First-principles data

[PBEsol] YAlO3 (Pnma, #62): bulk modulus B = 203 GPa [lab value: bulk modulus = 192 GPa (GdFeO3-type perovskite, isothermal, from high-pressure compression)]
[HSE06+D3] AlB2-type TiB2 (P6/mmm): C33 = 531 GPa, C44 = 312 GPa, C66 = 344 GPa [lab value: C33 = 439.3 GPa (single crystal), C44 = 250 GPa (single crystal), C66 = 299 GPa (single crystal, 300 K, rectangular parallelepiped resonance)]
[MS2] tetragonal TlInSe2 (I4/mcm): V/N = 28 Å^3/atom [lab value: volume = 27.77 Å³/atom (diffraction)]
[SCAN] CuNb3O8 (P21/c, #14): V/N = 12 Å^3/atom [lab value: volume = 11.67 Å³/atom (diffraction)]